Calculated properties

| Crystal | Space group | System | expt. | Method | Remark | Result |
|---|---|---|---|---|---|---|
| Ta2GeSi3 | No. 129 | - | - | DFT (PBEsol) | - | DOS within ~0.4 eV of EF 0.280 states/eV per atom; Voigt–Reuss–Hill shear modulus 149.1 GPa; aggregate Young's modulus Y (VRH) 352.8 GPa; c11 423.3 GPa; c12 5.50 GPa; c13 103.5 GPa |
| NaAu3TiTe4 | P-43m | - | - | MS1 | - | electron effective mass m* 0.27 m_0 |
| CaCoCu2O4 | No. 123 | - | - | DFT (PBEsol) | - | net magnetic moment μ 0.19 μB per atom |
| Hg4ZnS4Se | No. 160 | - | - | MACE-MPA-0 (machine-learned potential) | - | Voigt–Reuss–Hill shear modulus 16.29 GPa; aggregate Young's modulus Y (VRH) 44.07 GPa; c11 75.84 GPa; c12 37.21 GPa; c13 33.42 GPa; c33 88.70 GPa |
| LuAgSSe | R-3m | - | - | r2SCAN+D4 | - | E_form -1.41 eV atom⁻¹ |
| Zr2PbGeS6Se2 | No. 8 | P = 4.5 GPa | - | PET-OMat-S+D3(BJ) (machine-learned potential) | without LO-TO splitting | maximum zone-center phonon frequency (no LO-TO splitting) 505 cm^-1 |
| SrZnP | No. 12 | constrained to the CaZnP lattice | - | hybrid DFT (HSE06) | - | ⟨dNN⟩ 2.596 Å; mean distance between the strontium site and the 9 closest atoms 3.073 Å |
| Ba2NF | No. 166 | +2.4% (0001) biaxial strain | - | PET-MAD-S 1.6 (machine-learned potential) | - | E(ε) − E(0) 7.778 meV atom⁻¹; avg. in-plane stress (+ = tension) 2.235 GPa |
| TaW2Si6 | No. 21 | - | - | DFT (r2SCAN) | - | mass density 9.683 g/cc; ⟨dNN⟩ 2.545 Å; a 4.676 Å; lattice parameter b 8.043 Å; cell length c 6.539 Å; mean distance between the tungsten site and the 10 closest atoms 2.641 Å |
| elpasolite Cs2KScCl6 | - | - | - | DFT-LDA | - | calculated smallest direct gap 4.045 eV |
| Pb2HgSn2S5 | R-3m | - | - | HISS | - | calculated smallest direct gap 0.764 eV; reciprocal of the direction-averaged inverse hole effective mass 0.293 m_0 |
| Ag3SeO4F | No. 215 | - | - | HISS | - | bulk modulus B0 62 GPa |
| rutile vanadium dioxide | - | -0.75% (110) biaxial strain | unstrained VO2 (low-temperature phase, P21/c): highest zone-centre phonon 710 cm⁻¹ (infrared-active, E perpendicular to a_m, infrared spectroscopy) | hybrid DFT (HSE06) | doubtful: the result may have an error that comes from the set-up or the analysis; without LO-TO splitting | maximum zone-center phonon frequency (no LO-TO splitting) 808 cm^-1 |
| K2CaZrS4 | No. 10 | - | - | hybrid DFT (HSE06) | - | cell volume per atom 24.9 A^3/atom |
| Zr3SiO | No. 63 | - | - | DFT (PBEsol) | - | DOS within ~0.2 eV of EF 0.382 states/eV per atom; Voigt–Reuss–Hill shear modulus 90.21 GPa; aggregate Young's modulus Y (VRH) 229.5 GPa; Poisson's ratio (Voigt–Reuss–Hill average) 0.272; polycrystalline P-wave velocity 6.621 km s⁻¹; transverse wave speed cT in a polycrystalline solid 3.706 km s⁻¹ |
| TiAgB | No. 63 | - | - | PBEsol+DMFT | - | largest persistent d-electron local moment in the paramagnet 0.116 Bohr magnetons; largest instantaneous d-shell magnetic moment 1.592 Bohr magnetons; quasiparticle mass renormalization 1.121 |
| MgSnTe2 | No. 166 | P = 1 GPa | - | HSE12s | - | cell volume per atom 28.6 A^3/atom |
| zinc selenide | No. 180 | - | ZnSe (zincblende, F-43m): density 5.27 g/cm³ | hybrid DFT (HSE06) | - | a 3.982 Å; cell length c 9.117 Å; mass density 5.744 g/cc; ⟨dNN⟩ 2.505 Å; average distance from Zn to its 4 nearest neighbors 2.505 Å |
| InGaAl2Sb2As2 | No. 8 | uniaxial strain ε = +1.2% along [010] | - | hybrid DFT (HSE06) | without LO-TO splitting | maximum zone-center phonon frequency (no LO-TO splitting) 339 cm^-1 |
| LuGaNb2O8 | Cm | - | - | vdW-DF-cx | - | calculated electronic band gap 3.30 eV |
| rock-salt lanthanum nitride | - | - | volume 18.62 Å³/atom (diffraction) | optB88-vdW | - | cell volume per atom 18.6 A^3/atom |
| InGaSe2 | No. 8 | - | - | hybrid DFT (HSE06) | - | average distance from Ga to its 4 nearest neighbors 2.426 Å |
| MgHgZnTe3 | No. 44 | - | - | hybrid DFT (HSE06) | - | a 4.507 Å; lattice parameter b 4.520 Å; cell length c 19.22 Å; mass density 5.708 g/cc; ⟨dNN⟩ 2.743 Å; average distance from Hg to its 4 nearest neighbors 2.827 Å |
| Ti2C | P42/mnm | - | - | MS-B86bl | - | DOS within ~0.2 eV of EF 0.631 states/eV per atom |